Simulation summary

[DFT (PBEsol)] AlYO3 (P3m1), at 10 GPa: volume = 11 Å³ per atom; vs experimental value: AlYO3 (P63/mmc) at ambient pressure: volume 12.34 Å³/atom (diffraction)